{"formula": "AuF₆Fe", "sg": "R3̄", "xc": "TASK", "net spin moment [Bohr magnetons per atom]": 0.38}
{"formula": "CoFI", "sg": "P2₁/m", "xc": "rVV10", "net spin moment [Bohr magnetons per atom]": 0.98}
{"formula": "CoFeSiTi", "sg": "F4̄3m", "xc": "PBEsol+SOC", "net spin moment [Bohr magnetons per atom]": 0.25, "experiment": "saturation moment per atom = 0.3108 μB (magnetometry)"}
{"formula": "CCrNTi", "sg": "R3m", "case": "at 7.5 GPa", "xc": "r²SCAN", "net spin moment [Bohr magnetons per atom]": 0.62}
{"formula": "Ti2VW", "sg": "Fm-3m", "xc": "GGA-PBEsol", "net spin moment [Bohr magnetons per atom]": 0.50}
{"formula": "CrFe2Ni", "sg": "P4/mmm", "case": "at 2.5 GPa", "xc": "LDA (VWN)", "remark": "doubtful: the run may have ended in a false, metastable or unconverged electronic or spin state", "net spin moment [Bohr magnetons per atom]": 0.00}
{"formula": "MnSnZn", "sg": "P4/nmm", "case": "on the lattice of MnZnGe", "xc": "HSE06", "net spin moment [Bohr magnetons per atom]": 1.25}
{"formula": "MnFe2ZnN", "sg": "P4/mmm", "case": "-1% biaxial strain in the (110) plane", "xc": "r²SCAN", "net spin moment [Bohr magnetons per atom]": 1.62}
{"formula": "GdCuOSe", "sg": "P4/nmm", "case": "+2.25% uniaxial strain along [100], other dimensions held", "xc": "AM05+U", "net spin moment [Bohr magnetons per atom]": 1.75}
{"formula": "LiNi₃", "sg": "Pm3̄m", "xc": "TM", "net spin moment [Bohr magnetons per atom]": 0.39}
{"formula": "CdCo₂Pt₈Zn", "sg": "I4/mmm", "xc": "MVS", "net spin moment [Bohr magnetons per atom]": 0.51}
{"formula": "TaIrTiAl", "sg": "F-43m", "xc": "r²SCAN", "remark": "not the ground state", "net spin moment [Bohr magnetons per atom]": 0.74}